* H4CoO2BrCl [Cm], spins alternating (010) planes: DFT (PBE) ρ 2.695 g/cm3, nearest-neighbor distance averaged over all atoms 1.385 Å
* Ni-Al compound Ni3Al4 [C2/m], (100)-plane biaxial strain: +2.4%, cell clamped out of plane: PET-OMAD-S (machine-learned potential) E_strained − E_unstrained 11.70 meV atom⁻¹, average in-plane stress (tensile positive) 5.297 GPa
* Sr3LaTaAl3O12 [Amm2], +1.6% uniaxial deformation along [100]: DFT (PBEsol) mean atomic volume 11.5 Å^3/atom
* Sc4AlN5 (scandium aluminum nitride) [R-3m]: PET-MAD-S 1.6 (machine-learned potential) lowest optical-branch frequency at the BZ center (negative for an imaginary mode) 134.9 cm^-1
* rhombohedral KNbO3, (0001)-plane biaxial strain: +1.6%, cell clamped out of plane: DFT (PBE) calculated lowest direct band-gap energy E_dir 3.539 eV
* MgZnO2 [P3m1], -0.5% biaxial strain in the (0001) plane: DFT (PBE) calculated energy band gap 1.56 eV [measured: MgZnO2 (alloy, P63mc): band gap = 4.5 eV (film)]
* RbI (rubidium iodide) [Pm-3m], lattice parameters set to CsI values: DFT (PBE) calculated energy band gap 3.15 eV [measured: unstrained RbI (NaCl structure, Fm-3m): band gap = 6.15 eV]
* WMoGeSi3 [P4mm], +3.6% equibiaxial strain in (001): DFT-LDA mean atomic volume 14.4 Å^3/atom
* cubic perovskite SrNbO3 [Pm-3m], P = 5 GPa: r²SCAN+SOC (remark: doubtful) density of states N(E) averaged over approximately EF ± 0.2 eV 0.234 states/eV per atom
* SnSiO4 [C2], -2% biaxial strain in the (001) plane: DFT (PBE) mean atomic volume 18.2 Å^3/atom
* SrC2N2Se2 [C2/c]: PBE+D3(BJ) calculated energy band gap 3.41 eV
* SnGe3S2Se2 [Pm], -1.2% uniaxial deformation along [010]: rev-vdW-DF2 lattice parameter a 4.388 Å, cell parameter along the b axis 3.826 Å, lattice constant c 11.02 Å, ρ 5.012 g/cm3, nearest-neighbor distance averaged over all atoms 2.505 Å, shortest bond length from Ge to its first coordination sphere 2.414 Å